compound	symmetry	system	expt.	method	mean atomic volume [Å^3/atom]
Cd2AsCl	P3m1	-	-	PET-MAD-S 1.6 (machine-learned potential)	29.4
NbMoSe2S2	Pm	superlattice period 2 + 2	-	r2SCAN+D3(BJ)	19.6
TiVCo4Sn2	P4/mmm	1 + 1 superlattice	-	GGA-PBEsol	13.3
ordered Sn0.125Ge0.125Si0.75	P3m1	superlattice period 1 + 1	-	r2SCAN+rVV10+SOC	21.9
ThNBr	P4/nmm	-	-	optB88-vdW	21.5
Fe2CoNi2	Cm	-	-	GGA-PBE	11.3
WSeS (tungsten sulfoselenide)	P-3m1	superlattice period 4 + 4	-	GFN1-xTB (tight binding)	17.9
ordered Cd0.75Zn0.25S0.5Te0.5	Pm	-	-	GGA-PBE	29.3
ordered Ta0.5Nb0.5As0.5P0.5	Pmm2	superlattice period 4 + 4	-	SevenNet-0 (machine-learned potential)	17.0
V3Ni	Pm-3n	-	-	GGA-PBEsol	12.3
InGaN2	Cm	-	-	PET-OMat-S (machine-learned potential)	13.8
SnPbSSe	P3m1	superlattice period 1 + 1	-	GGA-PBEsol	26.8
CoPdPtNi2	Pc	2 + 2 superlattice	-	EAM (force field)	12.6
In2GaP2Sb	P3m1	-	-	PET-OMat-S (machine-learned potential)	27.6
MnCoAs2P2	P2	superlattice period 2 + 2	-	GGA-PBEsol	13.8
ZnO (zinc oxide)	F-43m	-	ZnO (P63mc): volume 11.80 Å³/atom (diffraction)	rigid-ion Morse (force field)	11.7